## Nb3Au (space group Pm-3n)
PBE results
volume: 18.0 Å³ per atom
experimental value: volume 17.56 Å³/atom (diffraction)

## ordered Ga$_{0.75}$Al$_{0.25}$Sb (space group Amm2, no. 38)
r²SCAN results
volume: 29.0 Å³ per atom

## half-Heusler HfPdSn (space group F$\bar{4}$3m, no. 216)
PET-OMat-S (machine-learned potential) results
volume: 21.4 Å³ per atom
experimental value: volume 20.83 Å³/atom (diffraction)

## PbCl$_{2}$ (space group Fm$\bar{3}$m, no. 225)
revPBE results
volume: 30.4 Å³ per atom
experimental value: PbCl2 (Pnma): volume 25.91 Å³/atom (diffraction)